First-principles data

## Ga2AlP2Bi in I-4m2, using the Ga2AlP2Sb cell parameters
evGW0@r²SCAN results
computed smallest direct gap: 0.837 eV

## CaZrF6 in R-3, on the lattice of CaTiF6
rSCAN results
computed smallest direct gap: 7.974 eV

## Ge2C in I-4m2, using the Si2C cell parameters
HSE06 results
computed smallest direct gap: 0.620 eV

## ZnSr2O3 in Immm
r²SCAN0 results
computed smallest direct gap: 3.450 eV

## LiO2Cl in Cmcm, at 1 GPa
evGW0@r²SCAN results
computed smallest direct gap: 7.698 eV

## MgP4 in P21/c, at 10 GPa
HSE06 results
computed smallest direct gap: 0.902 eV

## Li2O in Pnma, +0.5% uniaxial strain along [010]
HISS results
computed smallest direct gap: 8.556 eV

## Zr2CaTeO8 in Cmmm, (001)-plane biaxial strain: +3%
HSE06 results
computed smallest direct gap: 4.073 eV
energy relative to the unstrained cell: 22.31 meV/atom
mean in-plane stress, positive in tension: 8.983 GPa

## Hf2GeTiO8 in Cmm2, on the lattice of Hf2ZrTiO8
HSE06 results
computed smallest direct gap: 3.589 eV

## Ir4As4TeSe3 in R3
vdW-DF3-opt1 results
computed smallest direct gap: 1.499 eV

## LuMoO4Br in P-1
HSE06 results
computed smallest direct gap: 3.392 eV

## Te in R-3, at 1.5 GPa
HSE06 results
computed smallest direct gap: 1.150 eV
experimental value: Te (P3121) at ambient pressure: band gap 0.33 eV (298 K)

## Co2SrP2 in P3_221
HSE06 results
computed smallest direct gap: 0.887 eV

## ZnS in P6_3mc
PBEsol+D3(BJ) results
computed smallest direct gap: 2.012 eV
experimental value: ZnS (sphalerite, F-43m): band gap 3.6 eV

## TiAgRbF6 in P312
DD-RSH-CAM results
computed smallest direct gap: 9.126 eV

## MgCd3Te4 in R3m
DD-RSH-CAM results
computed smallest direct gap: 2.185 eV

## AgBa2As in R3m
SOGGA11-X results
computed smallest direct gap: 2.707 eV

## Sc2AgAsSe2 in I-4m2
r²SCAN+SOC results
computed smallest direct gap: 1.853 eV

## CdB2GeO6 in R-3
HSE06 results
computed smallest direct gap: 5.813 eV

## CoVGe in F-43m
CAM-B3LYP results
computed smallest direct gap: 4.644 eV

## PbF4 in Fdd2, using the ZrF4 cell parameters
r²SCAN0 results
computed smallest direct gap: 4.788 eV

## MgO in Fm-3m, +1% strain applied along the [001] axis
CAM-B3LYP results
computed smallest direct gap: 9.885 eV
experimental value: unstrained MgO (Fm-3m): band gap 7.8 eV (direct)

## ZnMgTe2 in P-4m2, -2.4% strain applied along the [001] axis
HSE06 results
computed smallest direct gap: 2.424 eV

## 27R-SiC in R3m, +1.6% biaxial strain in the (0001) plane
TASK results
computed smallest direct gap: 3.956 eV
experimental value: unstrained SiC (3C, F-43m): smallest direct gap 6.0 eV (298 K)

## YNbO4 in P2/c
HSE06 results
computed smallest direct gap: 5.335 eV
experimental value: YNbO4 (monoclinic fergusonite, C2/c): band gap 4.56 eV (powder, 300 K, diffuse reflectance)

## SnCaAs2 in I-42d
DSH results
computed smallest direct gap: 1.554 eV

## CdHg3S2Se2 in Cmm2
HSE06 results
computed smallest direct gap: 0.467 eV
hole mass (harmonic mean over directions): 0.122 m_e

## 3R-WSe2
r²SCAN+D3(BJ) results
computed smallest direct gap: 1.705 eV
experimental value: WSe2 (P63/mmc): smallest direct gap 1.62 eV (300 K, piezoreflectance)

## rhombohedral Al4C3 in R-3m, +2% biaxial strain in the (10-10) plane
optB88-vdW results
computed smallest direct gap: 2.057 eV

## Ag3VSe4 in P-43m
PBEsol results
computed smallest direct gap: 0.824 eV

## Na2LaBiTeS3 in Pm, +1% uniaxial strain along [001]
HSE06 results
computed smallest direct gap: 2.682 eV

## Tl2MgSe4 in P-42m, using the MgIn2Se4 cell parameters
HISS results
computed smallest direct gap: 1.379 eV